Computed values

We ran rVV10 on wurtzite InN (P63mc) and found that its atomic volume is 16.3 A^3/atom. In experiments on it, the volume is 15.39 Å³/atom (diffraction).
When CsOH (#36) is calculated with r2SCAN meta-GGA, the atomic volume is 18.6 A^3/atom.
We ran HSEsol on YCu2 (#74) and found that its atomic volume is 17.5 A^3/atom. As measured, it has a volume of 18.07 Å³/atom (diffraction).
We ran r2SCAN meta-GGA on TmAu3 (#59) and found that its atomic volume is 19.2 A^3/atom. As measured, it has a volume of 18.83 Å³/atom (diffraction).
We ran revPBE on bismuthinite (Bi2S3) (#62) (remark: it relaxed far from the starting structure) and found that its atomic volume is 35.5 A^3/atom. Experimentally, it has a volume of 25.11 Å³/atom (diffraction).
When Cs2Sb (#62) is calculated with BLYP, the atomic volume is 56.4 A^3/atom. When it is measured, the volume is 46.27 Å³/atom (diffraction).
When Sb2O5 (#15) is calculated with PET-MAD (a learned potential that was trained on r2SCAN), at its own relaxed structure and not DFT's, the atomic volume is 11.6 A^3/atom. In the lab, Sb2O5 (C2/c) shows a volume of 11.37 Å³/atom (diffraction).
We ran DFT-LDA on KTP-type KTiO(AsO4) and found that its atomic volume is 14.0 A^3/atom. Experimentally, it has a volume of 14.43 Å³/atom (293 K, diffraction).
We ran HSE06 hybrid DFT on ErAu2 (I4/mmm) and found that its atomic volume is 20.3 A^3/atom. When it is measured, the volume is 19.94 Å³/atom (diffraction).
When Ba3Tb2P4S16 (#60) is calculated with r2SCAN0, the atomic volume is 25.3 A^3/atom. Experimentally, it has a volume of 24.74 Å³/atom (293 K, diffraction).
We ran RPBE on MgBr2 (#164) and found that its atomic volume is 35.4 A^3/atom.
We ran HSE06 hybrid DFT on BaMn2As2 (#139) and found that its atomic volume is 24.2 A^3/atom.